ZrSb in P63/mmc by r2SCAN+rVV10 → net magnetization 0.00 μB per atom
Mo3O8Cl2 in P1 by r2SCAN+rVV10 → atomic volume 16.1 Å³/atom
K2OsO4 in I4/mmm by DFT (r2SCAN) → atomic volume 14.3 Å³/atom
NaMgCl3 in R-3 by r2SCAN+rVV10 → density 2.29 g/cm3, energy above the convex hull of competing phases 5 meV/atom, cohesive energy 3.57 eV per atom
LuPb3 in I4/mmm by DFT (r2SCAN) → density 11.72 g/cm3, energy above the convex hull of competing phases 39 meV/atom, cohesive energy 3.42 eV per atom, electronic DOS g(EF) 0.54 per eV per atom
CuCr3O8 in C2/m by DFT (r2SCAN) → atomic volume 11.7 Å³/atom
SnReCl6 in R3 by DFT (r2SCAN) → largest atom-resolved magnetic moment 1.74 Bohr magnetons, saturation magnetisation μ_0M_s 0.00 T, energy gain of the FM state over the most stable alternative spin configuration -16 meV per magnetic atom
RbMgVO4 in P63 by hybrid DFT (HSE06) → theoretical direct band gap 5.53 eV
CsOH·2H2O in P4mm by r2SCAN+rVV10 → atomic volume 10.8 Å³/atom; vs measured: CsH5O3 (Pca21): volume = 11.31 Å³/atom (diffraction)
ZnS in I-43d by DFT (r2SCAN) → E_form -0.81 eV per atom; vs measured: ZnS (F-43m): formation enthalpy = -205.98 kJ/mol (298 K, more stable of two crystalline forms)
CaBePH in P3m1 by derived from diffusion Monte Carlo on cohesion (with LDA's fixed nodes, against r2SCAN+rVV10) → downward DMC correction to the cohesive energy 0.32 eV per atom
Sr2CuF6 in Cmce by r2SCAN+rVV10 → E_form -3.48 eV per atom